DFT results

| Compound | Symmetry | Case | Functional | Remark | Result | experiment |
|---|---|---|---|---|---|---|
| ytterbium cobalt hydride YbCoH4 | Cmcm | - | r2SCAN | - | formation energy -0.49 eV per atom | - |
| LaBSe3 | Pna21 | - | r2SCAN shifted to the HSE06 gap | - | refractive index at 589 nm (along a) 2.72; refractive index at 589 nm (along b) 2.86; refractive index at 589 nm (along c) 2.84 | - |
| Ca-Cu-Ga compound CaCuGa4 | Cmcm | - | r2SCAN | - | states at the Fermi level 0.24 per eV per atom | - |
| Ca4Ag3Au | P4/mmm | - | r2SCAN | - | wavelength (dip in reflectance) 710 nm; reflectance (dip in reflectance) 62 % | - |
| KPuO2(NO3)3 | C2/c | - | r2SCAN shifted to the HSE06 gap | - | refractive index at long wavelengths 1.70; electronic permittivity 2.88; refractive index at 589 nm 1.73; birefringence at long wavelengths 0.133; birefringence at 589 nm 0.152; Abbe number 31 | - |
| RbBeP | Pnma | - | r2SCAN+rVV10 | - | hole mass (along b) 0.18 m_e; hole mass (along a) 31 m_e | - |
| CoS6F2 | P-1 | - | r2SCAN+rVV10 shifted to the HSE06 gap | - | refractive index at 589 nm (along a) 2.07; refractive index at 589 nm (at 32° from b) 2.43; refractive index at 589 nm (at 44° from c) 2.62 | - |
| Na4CaP6O18 | C2/c | - | r2SCAN | - | volume 12.7 Å³ per atom | volume 12.81 Å³/atom (293 K, diffraction) |
| calcium magnesium nickel arsenide Ca2MgNi3As4 | P-4m2 | - | r2SCAN | - | interband ε2 (3 eV) 9.9; interband ε2 (5 eV) 7.8 | - |
| C13H12S2 | P21212 | - | r2SCAN+rVV10 | - | volume 9.9 Å³ per atom | - |
| La-Ir-Ga compound La2Ir5Ga2 | R-3m | 193Ir Mössbauer effect | r2SCAN | - | mean isomer shift against Ir metal 0.40 mm/s | - |
| C20H22O6 | C2 | - | r2SCAN + spin-orbit coupling | - | valence spin splitting 4 meV; conduction spin splitting 0.00 meV | - |
| lanthanum silver antimonide LaAg2Sb2 | Cmcm | - | r2SCAN+rVV10 | - | mean interband ε2 from 800 to 2500 nm 21 | - |
| thallium zinc indium fluoride TlZnInF6 | Imma | - | r2SCAN shifted to the HSE06 gap | - | refractive index at long wavelengths 1.53; electronic permittivity 2.35; refractive index at 589 nm 1.55; birefringence at long wavelengths 0.007; birefringence at 589 nm 0.007; Abbe number 52 | - |
| FePd2Au2 | I4/mmm | - | HSE06 | - | calculated band gap 0.00 eV | - |
| LaInSn6 | P4/mmm | - | r2SCAN | metallic, and in good metals electrons carry most of the heat | bulk over shear modulus 4.00; longitudinal sound speed 3.14 km/s; transverse sound speed 1.36 km/s; mean sound speed 1.53 km/s; Debye temperature 151 K; minimum lattice thermal conductivity 0.36 W/(m K) | - |
| Y-Cu-Zn compound Y2Cu3Zn5 | P-4m2 | - | r2SCAN | - | states at the Fermi level per eV per atom of its element (Y 4d) 1.12; states at the Fermi level per eV per atom of its element (Cu 3d) 0.10; states at the Fermi level per eV per atom of its element (Zn 3d) 0.010 | - |
| Sn3SeS2 | P-3m1 | - | r2SCAN+rVV10 | - | interband ε2 (3 eV) 21; interband ε2 (5 eV) 5.7 | - |
| CsRbAu2ZrTe4 | P2 | - | r2SCAN+rVV10 | - | volume 34.1 Å³ per atom | - |
| lanthanum germanide La5Ge4 | Pnma | - | r2SCAN | - | electrons per atom (filled shells, La 5d) 2.0; band centre from the Fermi level (filled shells, La 5d) -1.95 eV; electrons per atom (filled shells, La 4f) 0.2; band centre from the Fermi level (filled shells, La 4f) -1.26 eV; electrons per atom (filled shells, Ge 4s) 1.4; band centre from the Fermi level (filled shells, Ge 4s) -7.82 eV | - |
| C6H3Ag2ClO4S | P21/c | - | r2SCAN+rVV10 | - | electrons per atom (filled shells, O 2p) 4.8; band centre from the valence band top (filled shells, O 2p) -4.64 eV; electrons per atom (filled shells, S 3p) 1.3; band centre from the valence band top (filled shells, S 3p) -7.78 eV; electrons per atom (filled shells, Cl 3p) 5.1; band centre from the valence band top (filled shells, Cl 3p) -3.68 eV | - |
| Ca4As2S | I-42d | - | r2SCAN shifted to the HSE06 gap | - | calculated onset above band gap 0.13 eV; onset of direct absorption at 10 per μm 2.79 eV; direct absorption at 589 nm 0.00 per μm; efficiency of an ideal solar cell 0.5 μm thick by direct absorption 12.0 % | - |
| rubidium silver plutonium chloride Rb3Ag2PuCl9 | C2/m | - | r2SCAN+rVV10 | - | electron effective mass 4.60 electron masses | - |
| Mg-Ir-Cu compound MgIr2Cu | C2/m | - | r2SCAN | - | width of hyperbolic range 0.00 eV; mean interband ε2 from 800 to 2500 nm 33 | - |